Computed values

Al3 Cu2 Sr1 in P6/mmm, hexagonal, using the SrAg2Al3 cell parameters / BEEF-vdW / theoretical E_gap: 0.0 eV
HfGaAl in Pmma / DFT-HSE06 / theoretical E_gap: 0.0 eV
Cu1 Ir2 Ta1 in I4/mmm, tetragonal, ε_biax = +1.6% in the (001) plane / DFT-r2SCAN / theoretical E_gap: 0.0 eV
ZrPd2Au in Fmmm / DFT-PBEsol / theoretical E_gap: 0.0 eV
Na2LiN9 in C2/m / DFT-HSE06 / theoretical E_gap: 5.2 eV
SrSc2HfO6 in R3 / HISS / theoretical E_gap: 7.2 eV
Ag1 Bi1 In2 Ni1 Sb1 in C2, monoclinic, external pressure of 8 GPa / PBEsol+DMFT / theoretical E_gap: 0.0 eV
GeAlGaO4 in Cc / r2SCAN+rVV10 / theoretical E_gap: 4.3 eV
silver selenogallate in P-4m2, tetragonal / evGW0@r2SCAN / theoretical E_gap: 0.9 eV; vs observed: AgGaSe2 (I-42d): band gap = 1.7 eV (optical absorption edge)
B1 In1 P2 in R3m, rhombohedral, +2.4% strain applied along the [1-100] axis / HSE12s / theoretical E_gap: 0.5 eV
Ag2 Se3 Si1 in P21/c, monoclinic, using the Ag2SiS3 cell parameters / mTASK / theoretical E_gap: 1.8 eV
In1 Mg3 Pt2 in Pn-3m, cubic / DFT-r2SCAN / theoretical E_gap: 0.0 eV
S2 Se2 Ti1 Zn2 in Fmm2, orthorhombic / DFT-PBEsol / theoretical E_gap: 0.8 eV
ordered In0.75Ga0.25P0.5Sb0.5 in Cm, monoclinic / WC / theoretical E_gap: 0.0 eV
Al2 Ga1 N3 in I-4m2, tetragonal, -1.5% strain applied along the [001] axis / DFT-PBEsol / theoretical E_gap: 3.2 eV; vs observed: Al2 Ga1 N3 (alloy, P63mc): band gap = 4.87 eV (film, optical transmittance and reflectance)
t-zirconium(IV) oxide / HSE12 / theoretical E_gap: 6.2 eV; vs observed: band gap = 5.8 eV (tetragonal)
Ag1 In1 S5 Zn3 in P1, triclinic, external pressure of 4 GPa / r2SCAN+SOC / theoretical E_gap: 1.9 eV
Bi2 Ge1 O5 in Cmc21, orthorhombic, ε_biax = -0.75% in the (100) plane / DFT-HSE06 / theoretical E_gap: 3.8 eV; vs observed: Bi2 Ge1 O5 (orthorhombic, Cmc21): optical gap = 3.35 eV (powder, nanostructure, from absorption edge near 370 nm, nanosheet microflowers, UV-vis diffuse reflectance)
Ag1 Cd1 Cu1 Sn1 Te4 in I-4, tetragonal, using the AgCuZnSnTe4 cell parameters / DFT-r2SCAN / theoretical E_gap: 0.2 eV
o-hafnium(IV) oxide in Pca21, orthorhombic, -4.5% uniaxial deformation along [001], cell otherwise fixed / r2SCAN0 / theoretical E_gap: 7.3 eV; vs observed: unstrained HfO2 (P21/c): band gap = 5.9 eV
ordered TiTa0.5Nb0.5Ge in P-4m2, tetragonal, using the Sc2TaNbGe2 cell parameters / DFT-HSE06 / theoretical E_gap: 0.0 eV
Pb3Zn2S5 in C2/m / DFT-HSE06 / theoretical E_gap: 1.2 eV
Si7Sn in I-42m / DFT-r2SCAN / theoretical E_gap: 0.6 eV
ordered Cd0.25Hg0.25Zn0.5Se in P3m1, trigonal / DFT-PBEsol (remark: doubtful: the gap is so narrow that the bands may be crossed or inverted) / theoretical E_gap: 0.1 eV